First-principles data

Within MACE-MPA-0 (machine-learned potential), ordered Sc0.5Al0.5N in No. 123 (-1.6% (110) biaxial strain) is found to have a mean atomic volume of 10.0 Å3/atom.

Within vdW-DF-cx, ordered W0.75Mo0.25Te2 in No. 6 is found to have a mean atomic volume of 25.5 Å3/atom.

Within MACE-MPA-0 (machine-learned potential), Hf3N8Si3 in No. 146 is found to have a mean atomic volume of 11.6 Å3/atom.

Li3Mg in No. 225 was studied in PBE+D4, where its mean atomic volume equals 20.4 Å3/atom.

Mo3P in No. 121 (-0.75% strain applied along the [001] axis) was studied in PET-OMat-S (machine-learned potential), where its mean atomic volume equals 14.6 Å3/atom. In experiments on unstrained Mo3P (I-42m), the volume is 14.46 Å³/atom (173 K, diffraction).

Within PBEsol, ordered Ge0.25Si0.75O2 in No. 65 (-0.8% (001) biaxial strain) is found to have a mean atomic volume of 8.1 Å3/atom.

Within Stillinger-Weber (force field), ordered Cd0.6Hg0.4S0.8Se0.2 in No. 160 is found to have a mean atomic volume of 25.5 Å3/atom.

HfF2I2 in Cmmm (at 1 GPa) was studied in vdW-DF-C09, where its mean atomic volume equals 29.6 Å3/atom.

O4TiW in No. 65 (-1% strain applied along the [100] axis) was studied in PET-OMAD-S (machine-learned potential), where its mean atomic volume equals 10.7 Å3/atom.

PbAl2TiO6 in P4/mmm was studied in PBE, where its mean atomic volume equals 10.3 Å3/atom.

Within PBEsol, BiF6Zn in No. 148 (-1.2% strain applied along the [0001] axis) is found to have a mean atomic volume of 16.1 Å3/atom.

Within PBE+D3(BJ), PbCdI4 in P3m1 is found to have a mean atomic volume of 38.4 Å3/atom.

Within LDA, rhombohedral graphite (C) (R-3m configuration 1 prior to optimization) is found to have a mean atomic volume of 8.3 Å3/atom. When it is measured, the volume is 8.74 Å³/atom (diffraction).

ordered Sn0.25Ge0.75Se in No. 65 was studied in SevenNet-0 (machine-learned potential), where its mean atomic volume equals 24.2 Å3/atom.

Within PBE+D3(BJ)+SOC, AsIn is found to have a mean atomic volume of 29.1 Å3/atom. In the lab, AsIn (F-43m) shows a volume of 27.79 Å³/atom (diffraction).

BaO9Sr2Ti3 in No. 164 (+0.75% (0001) biaxial strain) was studied in rigid-ion Morse (force field), where its mean atomic volume equals 12.5 Å3/atom.